DFT results

Mo2NbSnS8 in Amm2 | r²SCAN+D3(BJ) (remark: doubtful: it includes the strain energy of another functional's geometry) | formation energy: -0.72 eV/atom
cubic Sc₂RuCu in Fm-3m, cubic | vdW-DF3-opt1 | formation energy: -0.49 eV/atom
monoclinic CaTiN₂O₈ in C2/m, monoclinic | DFT-PBEsol | formation energy: -1.32 eV/atom
RuCu3Al6 in P3m1 | mBEEF | formation energy: -0.41 eV/atom
monoclinic Pb₃BeSSe₃ in Cm, monoclinic | DFT-PBEsol | formation energy: -0.48 eV/atom
rhombohedral LiBrF₆ in R-3m, rhombohedral | DFT-r2SCAN | formation energy: -1.35 eV/atom
cubic Co₂O₃ in Ia-3, cubic | OFR2 | formation energy: -1.20 eV/atom
Ruddlesden–Popper Ba₃Hf₂S₇ in I4/mmm, tetragonal | PET-OMat-S (machine-learned potential) | formation energy: -1.89 eV/atom
trigonal Au₂AgCu₂In in P3m1, trigonal | DFT-r2SCAN (remark: doubtful: it includes the strain energy of another functional's geometry) | formation energy: 0.00 eV/atom
tetragonal Ba₂AlO₃Br in P4/nmm, tetragonal | DFT-PBEsol | formation energy: -2.80 eV/atom
Ti5Fe4Rh in P4/mmm | TM | formation energy: -0.47 eV/atom
Cu3AsS4 in Pmn21 | DFT-r2SCAN (remark: doubtful: it includes the strain energy of another functional's geometry) | formation energy: -0.29 eV/atom; vs experiment: formation enthalpy -172.2 kJ/mol (powder, 298 K, EMF)
monoclinic LaTlInSbSe₄ in P2/m, monoclinic | DFT-r2SCAN | formation energy: -0.96 eV/atom
Ag5PdSn2 in R3m | RPA@r²SCAN (remark: doubtful: it includes the strain energy of another functional's geometry) | formation energy: -0.08 eV/atom
monoclinic MgPb₂SnS₄ in C2/m, monoclinic | PET-OMat-S (machine-learned potential) | formation energy: -0.70 eV/atom
orthorhombic Rb₂NiBrCl₂I in Amm2, orthorhombic | DFT-PBEsol | formation energy: -1.28 eV/atom
monoclinic K₂CaSnSe₄ in P2/m, monoclinic | optPBE-vdW | formation energy: -1.18 eV/atom
tetragonal HfScIr₂ in P4₂/mmc, tetragonal | DFT-r2SCAN | formation energy: -1.05 eV/atom
tetragonal Sr₂Ir₄CuSb₃ in P-4m2, tetragonal | DFT-PBEsol | formation energy: -0.38 eV/atom
Ca3FeRuO8 in R3m | TM (remark: doubtful: it includes the strain energy of another functional's geometry) | formation energy: -1.88 eV/atom
cubic HfMnIrSn in F-43m, cubic | DFT-PBEsol | formation energy: -0.44 eV/atom
trigonal SnTi₃C₂Se₂ in P3m1, trigonal | RPA@r²SCAN | formation energy: -0.69 eV/atom
CH3SnNO in Pnma | SCAN+rVV10 (remark: doubtful: it includes the strain energy of another functional's geometry) | formation energy: -0.14 eV/atom
Ta4AlSn in I422 | DFT-r2SCAN | formation energy: 0.03 eV/atom